Simulation summary

Formula  Symmetry  Case  lab value  Theory  Remark  Result
antiperovskite AlSc3C  -  on the lattice of Sc3GaC  -  PET-OMat-S (machine-learned potential)  -  incompressibility 104 GPa
Hf3ZrO8  P-42m  -  -  GGA-PBEsol  doubtful  hole conductivity effective mass (directional harmonic mean) 1.711 m₀
ordered Sc0.5In0.5N  #123  -  -  GGA-PBE  -  shear modulus (VRH average) 111.7 GPa; isotropic Young's modulus in the Voigt–Reuss–Hill (VRH) scheme 277.0 GPa; C11 355.3 GPa; C12 66.52 GPa; C13 120.4 GPa
AuK2As  #63  -1% biaxial strain in the (001) plane  -  GGA-PBE  -  CBM effective mass 0.29 m₀
delta-AuSn  P63/mmc  at 4 GPa  -  GGA-PBEsol  -  density of states within about 0.2 eV of the Fermi energy 0.312 states/eV per atom; ⟨v_F⟩ 11.34 10⁵ m/s; Drude plasma energy ħω_p averaged over directions 7.511 eV; Drude plasma frequency for light polarized in the basal plane 7.731 eV; Drude plasma energy ħω_p along the c axis 7.050 eV; ρ_0λ averaged over transport directions 10.58 10⁻¹⁶ Ω m²
PbK2As2  #72  on the lattice of K2GeAs2  -  GGA-PBE  -  wavenumber of the lowest-lying optical phonon at the Brillouin zone centre (negative if imaginary) 50.16 cm⁻¹
ordered W0.25Mo0.75S1.25Se0.75  #6  +2% uniaxial strain along [010]  -  PBE+D3(BJ)  -  calculated E_g 0.72 eV
orthorhombic PbCsBr3  #62  -  volume 39.83 Å³/atom (diffraction)  CHGNet 0.3.0 (machine-learned potential)  -  mean atomic volume 40.4 Å³ per atom
K2LiLuCl6  R-3m  -  -  WC  without LO-TO splitting  highest phonon wavenumber at q = 0 (without LO–TO splitting) 378 cm⁻¹
Nb5ZrN6  #65  at 6 GPa  -  GGA-PBE  -  density of states within about 0.4 eV of the Fermi energy 0.450 states/eV per atom
FeNi3  #166  -  -  LDA  doubtful: it includes the strain energy of another functional's geometry  ΔH_f 0.05 eV per atom
WLi8O6  #148  -  -  LDA  doubtful  density of states within about 0.4 eV of the Fermi energy 0.447 states/eV per atom